| crystal | space group | case | method | remark | result | expt. |
|---|---|---|---|---|---|---|
| heazlewoodite (nickel subsulphide) | - | (0001) surface, d_slab = 9.3 Å | DFT (r2SCAN) | - | calculated energy gap 0.00 eV | bulk Ni3S2 (R32): band gap 0 eV (a metal, no gap) |
| Pt₃Pd₂Ni₃Si₄ | Pm, no. 6 | - | DFT (r2SCAN) | - | electronic density of states near the Fermi level (within about 0.4 eV) 0.194 states/eV per atom | - |
| Sb2SSeI2 | Pmn21 | neutral S-on-Sb antisite (3-fold site), 24-atom cell, from the pure elements | PBE+D3 | doubtful: it includes the strain energy of another functional's geometry | E_form 1.82 eV | - |
| Sn₃GeO₈ | P2/m, no. 10 | neutral point defect Ge_Sn (site 1 of 2), calculated in a cell of 24 atoms | DFT-PBEsol | - | mean outward relaxation of the nearest neighbours around the defect -0.111 Å; largest displacement magnitude among host-lattice atoms 0.128 Å | - |
| Cs₃HF₂ | Immm, no. 71 | (0 0 1) surface, d_slab = 19.2 Å | PBEsol+D3(BJ) | doubtful: it includes the strain energy of another functional's geometry | surface formation energy 0.42 J/m^2 | - |
| tungsten disulphide | P6₃/mmc, no. 194 | neutral point defect Vac_S, calculated in a cell of 24 atoms | PBE+D3(BJ) | - | mean outward relaxation of the nearest neighbours around the defect -0.043 Å; largest displacement magnitude among host-lattice atoms 0.051 Å | - |
| cubic indium zinc sulfide | - | neutral point defect Vac_S, calculated in a cell of 28 atoms | DFT-PBE | - | mean outward relaxation of the nearest neighbours around the defect 0.026 Å; largest displacement magnitude among host-lattice atoms 1.302 Å | - |
| LaY3Al4O12 | Im-3m | - | DFT (r2SCAN) | - | direction-averaged hole mass m_h (harmonic mean) 0.797 m_0; highest zone-center phonon frequency of the computed cell 813.8 cm^-1 | - |